Computed values

1. C16H4F6P2Se2 (space group P-1): HSE06+D3 computed band gap Eg 2.13 eV
2. CIN (space group Pmmn): optB88-vdW computed band gap Eg 3.64 eV
3. Ti2NbCu6 (space group P6/mmm): LDA+SOC computed band gap Eg 0.00 eV
4. Pt2NiCu9 (space group Cmmm), biaxially strained by +4.5% in the (001) plane: GGA-PBEsol computed band gap Eg 0.00 eV
5. BaCdSbF (space group P4/nmm): r²SCAN+rVV10 computed band gap Eg 0.55 eV
6. Mg4Hg3S6Se (space group R3m): TASK computed band gap Eg 1.50 eV
7. LiYBr4 (space group P2/m), +2% axial strain along [010] at fixed cross-section: HSEsol computed band gap Eg 4.29 eV
8. TiO2(B), +1% axial strain along [100] at fixed cross-section: GFN1-xTB (tight binding) computed band gap Eg 2.08 eV [measured: TiO2 (TiO2 (B), C2/m): band gap = 3.0 eV (n-type)]
9. Sr2Pb4O4BrCl3 (space group P1), -2% biaxial strain in the (001) plane: DFT-LDA computed band gap Eg 2.11 eV
10. ThBi (space group Imma): HSE06 hybrid DFT computed band gap Eg 0.00 eV
11. LiSc4Ir2 (space group R-3m): WC computed band gap Eg 0.00 eV
12. Pd3SeS5 (space group R3), biaxially strained by -2% in the (0001) plane: HSE06+D3(BJ) computed band gap Eg 0.00 eV
13. ZrTeFI (space group P1): HSE06+D3 computed band gap Eg 1.48 eV
14. AgF2 (space group Cmce), +1.5% biaxial strain in the (010) plane, other dimensions held: HSE06+D3(BJ) computed band gap Eg 0.00 eV [measured: unstrained AgF2 (alpha-AgF2, Pbca): band gap = 2.2 eV (ceramic, spectroscopic ellipsometry)]
15. In2GeS (space group Pmn21), at 1.5 GPa: HSE06 hybrid DFT computed band gap Eg 0.00 eV
16. AlBiS (space group C2/m): HSE06+D3(BJ) computed band gap Eg 1.10 eV